First-principles data

Co₄SiGe₃ [#146] / SevenNet-l3i5 (machine-learned potential) / volume 12.1 Å³/atom
ScAuGe [P63mc] / r2SCAN / volume 18.7 Å³/atom; vs measured: volume = 18.34 Å³/atom (diffraction)
Sr2TiSnO6 [I4/m], -2.4% biaxial strain in the (001) plane / optB88-vdW / volume 12.6 Å³/atom
LaLuAl₂O₆ [#155] / PBEsol / volume 10.5 Å³/atom
SnGe₃ [#187] / r2SCAN / volume 25.8 Å³/atom
ZrVSi₂ [#47] / PBE / volume 15.6 Å³/atom
1T-palladium ditelluride, +2% isotropic strain within the (0001) plane / MACE-MPA-0 (machine-learned potential) / volume 25.9 Å³/atom; vs measured: unstrained PdTe2 (P-3m1): volume = 23.90 Å³/atom (113 K, diffraction)
K₂Ge₂Br₃I₃ [#8] / PET-OMat-S (machine-learned potential) / volume 45.6 Å³/atom
vacancy-ordered double perovskite Rb2TiCl6 [Fm-3m] / PBEsol / volume 26.7 Å³/atom; vs measured: volume = 27.13 Å³/atom (diffraction)
In₄ISe₂S [#8], under 4 GPa / rev-vdW-DF2 / volume 25.6 Å³/atom
K₂BiNbO₆ [#123] / SevenNet-0 (machine-learned potential) / volume 14.4 Å³/atom
Pb₂SnSSe₂ [#71], uniaxial [100] strain of +1.5% / PET-OMat-S (machine-learned potential) / volume 28.5 Å³/atom
rock-salt BaTe [Fm-3m], +2.4% uniaxial strain along [001] / PBEsol / volume 42.7 Å³/atom; vs measured: unstrained BaTe (Fm-3m): volume = 42.62 Å³/atom (diffraction)
Nb₅N₆ [#193], -1.5% isotropic strain within the (0001) plane / MACE-MPA-0 (machine-learned potential) / volume 11.1 Å³/atom; vs measured: unstrained Nb5N6 (P63/mcm): volume = 11.02 Å³/atom (diffraction)
TiNiGe₂ [#31], -2.25% isotropic strain within the (001) plane / SevenNet-l3i5 (machine-learned potential) (remark: doubtful: it relaxed to a cell whose proportions differ from the given one's by over 8%) / volume 14.6 Å³/atom
Pb₂SnZrO₆ [#225] / r²SCAN+rVV10 / volume 13.8 Å³/atom